First-principles data

- VScSi2 (Pmn2_1): PET-OMat-S (machine-learned potential) min. optical phonon freq. at Γ (imag. as negative) 157.1 cm^-1
- HfCa3CAs2 (P-6m2): PBEsol volumetric mass density 4.662 g/cm^3, average distance from each atom to its closest neighbor 2.601 angstrom, lattice parameter a 4.108 angstrom, length of lattice vector c 11.22 angstrom, mean distance between the hafnium site and the 3 closest atoms 2.372 angstrom
- L12 FePt3 (Pm-3m): SevenNet-0 (machine-learned potential) (remark: not the ground state) aggregate compressional wave velocity VP 4.305 km s⁻¹, S-wave velocity of the polycrystalline material 1.757 km s⁻¹, ΘD (elastic) 242.2 K
- GaIn3Se3S, atomically thin sheet, isotropic in-plane strain of +2.4%: PBEsol (remark: doubtful) electron affinity (EA) 4.79 eV
- TaWSi4 (Cmmm): PBEsol atomic volume 13.9 Å³ per atom
- MgBaF2Br2 (Cm): PBE0@PBE computed band-gap energy 6.12 eV
- PdCo (R-3m): PBE electronic DOS in a window of about ±0.2 eV centered on the Fermi energy 1.067 states/eV per atom, average Fermi velocity 3.206 10⁵ m/s, degree of spin polarisation around EF -63.75 %, largest atomic spin magnetic moment 1.855 μ_B, directionally averaged bare plasma frequency 6.133 eV, basal-plane Drude plasma energy ħω_p 6.577 eV; vs experimental value: PdCo (phase not stated): ordered moment 1.97 μB (for Co, neutron diffraction)
- VScMg2O6 (Cc): PBE (remark: doubtful) hole effective mass mh* harmonically averaged over directions 3.649 m₀
- SnPdNiAu (P3m1), -2.4% biaxial strain parallel to (11-20): PBE+SOC electronic DOS in a window of about ±0.2 eV centered on the Fermi energy 0.522 states/eV per atom, average Fermi velocity 4.449 10⁵ m/s
- SnGe2SiO8 (Pmmm): PBE min. optical phonon freq. at Γ (imag. as negative) 119.2 cm^-1, mean clamped-ion dielectric constant 4.376, long-wavelength refractive index n∞ averaged over polarisation directions 2.092
- SnSSe (P6_3mc): PBE+D3(BJ) atomic volume 22.9 Å³ per atom
- In5AlAs6 (P-4m2), at 6 GPa: r2SCAN hole effective mass mh* harmonically averaged over directions 0.134 m₀
- Li3SbS4 (I-42m): PBEsol enthalpy of formation -0.85 eV per atom
- beta-Si3N4 (P63/m), at 5 GPa: GFN1-xTB (tight binding) min. optical phonon freq. at Γ (imag. as negative) 139.8 cm^-1
- MoHfN2 (P-6m2), +2% biaxial strain parallel to (0001): PBEsol atomic volume 10.8 Å³ per atom
- Na4MgAg (I422): WC computed band-gap energy 0.00 eV
- ordered In0.625Al0.375P (R3m), R3m ordered phase, 25% dissimilar pairs: SevenNet-0 (machine-learned potential) elastic tensor component C44 25.34 GPa
- pyrophanite (TiMnO3), under uniaxial strain of +2% in the [0001] direction: PBE+U largest atomic spin magnetic moment 4.463 μ_B; vs experimental value: unstrained TiMnO3 (R-3): ordered moment 4.55 μB (powder, for Mn, 4.2 K, neutron diffraction)
- AlScLa2O6 (Fm-3m): PBEsol (remark: doubtful) hole effective mass mh* harmonically averaged over directions 0.989 m₀
- CuCaOS (Pmmm): SCAN (remark: doubtful) electronic DOS in a window of about ±0.2 eV centered on the Fermi energy 0.196 states/eV per atom
- KAg2PS4 (I-42m), at 6 GPa: PBEsol+D3 atomic volume 19.0 Å³ per atom; vs experimental value: KAg2PS4 (I-42m) at ambient pressure: volume 22.56 Å³/atom (diffraction)
- Cd4S2TeSe (Pm), Pm ordered phase, 46% dissimilar pairs: SevenNet-0 (machine-learned potential) atomic volume 29.4 Å³ per atom
- 2H-SiC (P6_3mc), input structure: wurtzite (B4): LDA atomic volume 10.1 Å³ per atom; vs experimental value: volume 10.34 Å³/atom (diffraction)
- Rh2S3 (R-3c): r2SCAN atomic volume 16.4 Å³ per atom; vs experimental value: Rh2S3 (Pbcn): volume 15.54 Å³/atom (diffraction)